{"formula": "RbNa9Pt14Cu5Au", "sg": "No. 12", "xc": "PBEsol", "calculated energy gap [eV]": 0.0}
{"formula": "Ni5Sb4O15", "sg": "No. 158", "xc": "HSE06", "calculated energy gap [eV]": 2.1}
{"formula": "Ba6Al2TeO12", "sg": "No. 69", "xc": "HSE06", "calculated energy gap [eV]": 4.0}
{"formula": "BaCu9Al4", "sg": "No. 46", "xc": "r2SCAN", "calculated energy gap [eV]": 0.0}
{"formula": "PoS", "sg": "No. 131", "xc": "r2SCAN+rVV10", "remark": "without spin-orbit coupling", "calculated energy gap [eV]": 0.0}
{"formula": "SnSiSe4", "sg": "No. 82", "xc": "HSE06", "calculated energy gap [eV]": 2.4}
{"formula": "PaAlC2", "sg": "No. 156", "xc": "HSE06", "calculated energy gap [eV]": 1.4}
{"formula": "Ba2Sc2(B2O5)(BO3)2", "sg": "No. 2", "xc": "PBE0", "calculated energy gap [eV]": 7.0}
{"formula": "Ni5Ge3", "sg": "R-3m", "xc": "r2SCAN", "calculated energy gap [eV]": 0.0}
{"formula": "Cu2CdGeTeSe3", "sg": "No. 8", "xc": "HSE06 with spin-orbit coupling", "calculated energy gap [eV]": 0.7}
{"formula": "CaPt12Zn3", "sg": "Im-3m", "xc": "r2SCAN", "calculated energy gap [eV]": 0.0}
{"formula": "TlCd2O2(BO3)", "sg": "No. 10", "xc": "r2SCAN", "calculated energy gap [eV]": 0.8}
{"formula": "Tl3Y5O12", "sg": "No. 186", "xc": "HSE06", "calculated energy gap [eV]": 2.7}
{"formula": "Na2BaNiAl20TiO35", "sg": "No. 2", "xc": "HSE06", "calculated energy gap [eV]": 3.9}
{"formula": "alpha-WO3", "sg": "No. 129", "xc": "HSE06", "calculated energy gap [eV]": 1.8, "experiment": "WO3 (P21/c): band gap = 2.75 eV (crystalline)"}
{"formula": "SiCH2", "sg": "P3m1", "xc": "DD-r2SCANH", "calculated energy gap [eV]": 6.2}
{"formula": "Sn2TeI2", "sg": "No. 11", "xc": "HSE06", "calculated energy gap [eV]": 1.5}
{"formula": "Ga3AlO6", "sg": "No. 13", "xc": "HSE06", "calculated energy gap [eV]": 4.6, "experiment": "Al0.5Ga1.5O3 (alloy, monoclinic beta, C2/m): band gap = 5.15 eV (film, XPS energy loss onset)"}
{"formula": "BaSr3Be4F16", "sg": "No. 81", "xc": "r2SCAN", "calculated energy gap [eV]": 8.6}
{"formula": "AgSc31Se32S16", "sg": "No. 12", "xc": "r2SCANh", "calculated energy gap [eV]": 1.0}
{"formula": "Sn2Ta2O7", "sg": "Fd-3m", "xc": "HSE06", "calculated energy gap [eV]": 2.3}
{"formula": "In2P3N7", "sg": "No. 5", "xc": "r2SCAN", "calculated energy gap [eV]": 2.9}
{"formula": "Ba3AlAs3", "sg": "No. 64", "xc": "HSE06", "calculated energy gap [eV]": 1.2}
{"formula": "CdZn4Te4S", "sg": "No. 44", "xc": "HSE06", "calculated energy gap [eV]": 2.0}